At the HSE06 level, LaBr3 in Cmcm shows a calculated band gap of 3.83 eV. Experiment gives LaBr3 (P63/m) a band gap of 5.9 eV. According to r²SCAN+U, Fe2Ti2O7 in C2/m has a nearest neighbours (Ti–O) of 1.78 Å and a nearest neighbours (Fe–O) of 1.94 Å. At the r²SCAN+U level, CsKNpF6 in P-31c shows a quadrupole coupling size (K) of 2.25 MHz, a highest NQR line (K) of 1.13 MHz, a field gradient Vzz (F) of 2.88 ×10²¹ V/m² and a field gradient's asymmetry (F) of 0.12. At the HSE06 level, KTcBrCl6 in C2 shows a calculated band gap of 2.89 eV.